Calculated properties

tetragonal Pb4SeTe3 (P4/mmm) (-3% biaxial strain in the (110) plane) was studied in HSE06, where its lattice strain perpendicular to the (110) planes equals 0.355 %.
In4SnO8 (C2/m) was studied in r2SCAN, where its relative permittivity εr (electronic contribution, averaged over directions) equals 4.043 and its isotropically averaged refractive index n(λ → ∞) equals 2.011.
Within PET-OMat-S (machine-learned potential), cubic AcClS (F-43m) (+1% biaxial strain in the (111) plane) is found to have a min. optical phonon freq. at Γ (imag. as negative) of 138.4 cm^-1.
Within r2SCAN+rVV10, CuPN2 (I-42d) is found to have a V/N of 9.5 A^3/atom.
Within r2SCAN-L, Ba4SSe3 (Cmmm) (+2.4% biaxial strain in the (100) plane, other dimensions held) is found to have a calculated direct band gap of 2.301 eV.
Within PBEsol+SOC, tetragonal FeNdSi3 (I4mm) is found to have a calculated energy band gap of 0.00 eV.
Within MACE-MPA-0 (machine-learned potential), cubic AgNdNi4 (F-43m) is found to have a polycrystalline shear modulus in the Voigt-Reuss-Hill approximation of 53.03 GPa, a Hill-averaged Young's modulus of 139.2 GPa, an elastic constant C11 of 186.6 GPa, an elastic constant C12 of 92.68 GPa, an elastic constant C44 of 57.51 GPa and a VRH Poisson's ratio of 0.313.
Within LAK, Co2FeSi (Fm-3m) (-2.4% uniaxial strain along [001]) is found to have an electronic DOS in a window of about ±0.2 eV centered on the Fermi energy of 0.143 states/eV per atom, a near-EF spin polarization of 93.24 % and a largest single-site spin moment (m_max) of 3.121 Bohr magnetons. When unstrained Co2FeSi (L2_1 full Heusler, Fm-3m) is measured, the ordered moment is 2.6 μB (for Fe, 300 K, XMCD at L2).
monoclinic Li4N6PbSnSr3 (Cm) (on the lattice of Li4Sr3SnGeN6) was studied in DD-r2SCANH, where its calculated energy band gap equals 2.74 eV.
Within HSE06, cubic CdF6He2Hf (Fm-3m) is found to have an effective mass of electrons of 0.78 m_0.
rhombohedral InNZr2 (R-3m) was studied in PBEsol, where its electronic DOS in a window of about ±0.2 eV centered on the Fermi energy equals 0.433 states/eV per atom and its average Fermi velocity equals 3.791 10⁵ m/s.
orthorhombic N2VW (Pmm2) was studied in LDA, where its min. optical phonon freq. at Γ (imag. as negative) equals 221.3 cm^-1.
Within PET-OMAD-S (machine-learned potential), rhombohedral C3GeSi3Sn (R3m) is found to have a compression modulus of 138 GPa.
Within r2SCAN, tetragonal BaCu2O2 (I4_1/amd) (remark: without LO-TO splitting) is found to have a top zone-centre optical mode of 614 cm^-1.
Within r2SCAN, tetragonal Hf2Pt2Sr (I4/mmm) is found to have a phonon-limited basal-plane resistivity at 300 K of 21.35 μΩ cm, a c-axis resistivity due to electron-phonon scattering at 300 K of 31.52 μΩ cm, an electron-phonon coupling constant λ of 0.250 and an electron mean free path λ (300 K) of 9.909 nm.
Ba3V2O8 (R-3m) was studied in PET-OMAD-S (machine-learned potential), where its V/N equals 15.6 A^3/atom. Measurements on Ba3V2O8 (R-3m) find a volume of 15.79 Å³/atom (diffraction).